{"compound": "LiAgCu", "space_group": "Imm2", "method": "DFT-r2SCAN", "volumetric mass density [g/cm3]": 6.971, "nearest-neighbor distance averaged over all atoms [Å]": 2.657, "cell parameter a [Å]": 2.721, "unit cell dimension b [Å]": 3.885, "c-axis lattice parameter [Å]": 8.037, "mean Li-site bond distance (CN = 12) [Å]": 2.718}
{"compound": "SnPb2SiO8", "space_group": "C2/m", "method": "DFT-r2SCAN", "frequency of the lowest Γ-point optical mode (negative values denote imaginary frequencies) [cm⁻¹]": 68.37, "orientation-averaged phonon thermal conductivity at 300 K [W/m·K]": 10.83, "average lattice thermal conductivity of the isotopically pure crystal at 300 K [W/m·K]": 10.88}
{"compound": "Pb2CdI6", "space_group": "P-31m", "method": "DD-RSH-CAM", "theoretical Eg (direct) [eV]": 3.784}
{"compound": "MoCr8", "space_group": "I4/mmm", "method": "PET-OMat-S (machine-learned potential)", "remark": "without LO-TO splitting", "highest-frequency Γ mode without LO–TO splitting [cm⁻¹]": 343}
{"compound": "InSbSeTe2", "space_group": "C2/m", "method": "DFT (LDA)", "theoretical electronic band gap [eV]": 0.00}
{"compound": "TlInZnSiTe4", "space_group": "I222", "system": "uniaxial [100] strain of +1%", "method": "DFT-HSE06", "theoretical Eg (direct) [eV]": 0.630, "strain energy per atom [meV/atom]": 0.529, "uniaxial normal stress (compression negative) [GPa]": 0.545}
{"compound": "CaNi2Si2N", "space_group": "I4/mmm", "method": "DFT-PBEsol", "bulk modulus B0 [GPa]": 143}
{"compound": "Na4CuNCl2", "space_group": "Immm", "method": "HSE12s", "theoretical electronic band gap [eV]": 1.14}
{"compound": "LiZn2GaSe4", "space_group": "I-42m", "method": "DFT-PBEsol", "E_form [eV per atom]": -0.78}
{"compound": "Pb2SeTe", "space_group": "Pmm2", "system": "uniaxial [010] strain of +1.6%", "method": "PET-MAD-S 1.6 (machine-learned potential)", "remark": "without LO-TO splitting", "highest-frequency Γ mode without LO–TO splitting [cm⁻¹]": 88}
{"compound": "Tl2HfBr6", "space_group": "C2/m", "method": "DFT-r2SCAN", "electron effective mass [m₀]": 1.47}
{"compound": "SrCaCoAl", "space_group": "Cm", "method": "WC", "theoretical electronic band gap [eV]": 0.00}
{"compound": "Ni4PtAl5", "space_group": "P4/mmm", "method": "DFT-r2SCAN", "DOS near EF (about ±0.2 eV) [states/eV per atom]": 0.392}
{"compound": "Rb4IrO4", "space_group": "C2/m", "method": "vdW-DF-C09", "magnetization M [μB/atom]": 0.33}
{"compound": "Pb2NiF6", "space_group": "P-3", "method": "DFT (LDA)", "magnetization M [μB/atom]": 0.22}
{"compound": "L10 CoPt", "space_group": "P4/mmm", "system": "+2.4% uniaxial strain along [110]", "method": "DFT-r2SCAN", "frequency of the lowest Γ-point optical mode (negative values denote imaginary frequencies) [cm⁻¹]": 143.8}
{"compound": "KGeAs", "space_group": "R3m", "method": "DFT-PBEsol", "harmonic mean of the directional hole effective masses [m₀]": 0.270, "Hill shear modulus [GPa]": 22.96, "E_Hill [GPa]": 56.33, "c11 [GPa]": 75.13, "c12 [GPa]": 19.66}
{"compound": "VCo3", "space_group": "Pm-3m", "method": "SevenNet-l3i5 (machine-learned potential)", "V/N [Å^3/atom]": 10.9, "measured": "VCo3 (P6/mmm): volume = 11.21 Å³/atom (diffraction)"}
{"compound": "Sn2Mn2S3Te", "space_group": "Pm", "method": "DFT-HSE06", "magnetization M [μB/atom]": 0.00}
{"compound": "TiCoPtGa", "space_group": "I-4m2", "system": "at 2 GPa", "method": "DFT-r2SCAN", "V/N [Å^3/atom]": 13.4}
{"compound": "Pd6CuAg2Zn3", "space_group": "P-1", "method": "PET-MAD-S 1.6 (machine-learned potential)", "V/N [Å^3/atom]": 14.7}
{"compound": "Ga4BAs3Sb2", "space_group": "R3m", "method": "DFT-PBEsol", "c44 [GPa]": 33.98, "Poisson's ratio (Voigt–Reuss–Hill average)": 0.270, "HV (empirical estimate) [GPa]": 5.332, "polycrystalline longitudinal sound velocity [km/s]": 4.535, "shear sound speed (polycrystalline) [km/s]": 2.545, "Debye temperature from elastic constants [K]": 296.1}
{"compound": "Sr2IrBiO6", "space_group": "P-1", "method": "DFT-PBEsol", "remark": "not the ground state", "volumetric mass density [g/cm3]": 7.921, "nearest-neighbor distance averaged over all atoms [Å]": 2.107, "cell parameter a [Å]": 5.670, "unit cell dimension b [Å]": 5.779, "c-axis lattice parameter [Å]": 5.887, "mean Sr-site bond distance (CN = 12) [Å]": 2.944}
{"compound": "ScHf3N4", "space_group": "Cmmm", "method": "DFT-HSE06", "E_form [eV per atom]": -1.89}
{"compound": "AlB2-type VB2", "space_group": "P6/mmm", "method": "DFT-PBEsol", "E_form [eV per atom]": -0.80, "measured": "formation enthalpy = -203.76 kJ/mol (298 K)"}
{"compound": "Nb3TiC2N2", "space_group": "Pmm2", "method": "r2SCAN+SOC", "DOS near EF (about ±0.2 eV) [states/eV per atom]": 0.352}
{"compound": "Nb3W2Mo", "space_group": "P2/m", "method": "WC", "DOS near EF (about ±0.2 eV) [states/eV per atom]": 0.619}
{"compound": "Mg6Al2N", "space_group": "Fm-3m", "method": "DFT-r2SCAN", "E_form [eV per atom]": -0.19}
{"compound": "InGa3P3Bi", "space_group": "R3m", "method": "r2SCAN+SOC", "DOS near EF (about ±0.2 eV) [states/eV per atom]": 0.064}
{"compound": "InGa3Al3N7", "space_group": "R3m", "method": "DFT-r2SCAN", "remark": "doubtful", "orientation-averaged phonon thermal conductivity at 300 K [W/m·K]": 70.85, "phonon thermal conductivity perpendicular to the c-axis at 300 K [W/m·K]": 91.53, "average lattice thermal conductivity of the isotopically pure crystal at 300 K [W/m·K]": 75.39}
{"compound": "CuNi2InSb", "space_group": "P3m1", "method": "DFT-PBEsol", "remark": "without LO-TO splitting", "highest-frequency Γ mode without LO–TO splitting [cm⁻¹]": 270}
{"compound": "La8AgAuAl2", "space_group": "I4/mmm", "system": "+1.5% shear strain between [100] and [001]", "method": "DFT-r2SCAN", "nearest-neighbor distance averaged over all atoms [Å]": 3.234, "shortest bond length from Ag to its first coordination sphere [Å]": 3.251, "maximum first-shell Ag–neighbour separation r_max [Å]": 3.290}